Simulation summary

Within PBEsol, Cl4 Cs1 Mg1 Rb1 (I4mm) is found to have a volume of 29.5 Å³/atom.
Hf1 Ti1 Zn2 (P4/mmm) was studied in PBEsol, where its volume equals 16.1 Å³/atom.
Ga1 Si2 Y2 (C2/m) was studied in PBEsol, where its volume equals 19.8 Å³/atom.
Ga1 Ir2 Ni1 (P4/mmm) was studied in LDA, where its volume equals 12.7 Å³/atom.
Ca4 O1 Te3 (Pm-3m) was studied in HSE06, where its volume equals 28.9 Å³/atom.
Within LDA, CaSiAs2 (I-42d) is found to have a volume of 22.8 Å³/atom.
Within GFN1-xTB (tight binding), Ge3Si7 (Imm2) is found to have a volume of 22.6 Å³/atom.
Within PBEsol, KLaTl2I6 (R3) is found to have a volume of 46.7 Å³/atom.
Within r2SCAN, V3W5 (Im-3m) (+0.75% biaxial strain in the (110) plane) is found to have a volume of 14.9 Å³/atom.
Within LDA, γ-LiBO2 is found to have a volume of 6.9 Å³/atom. In experiments on LiBO2 (P21/c), the volume is 9.26 Å³/atom (diffraction).
MgPtRhIn (F-43m) was studied in PET-OMAD-S (machine-learned potential), where its volume equals 15.8 Å³/atom.
Tl4Bi (P-3m1) was studied in r²SCAN+SOC, where its volume equals 30.7 Å³/atom.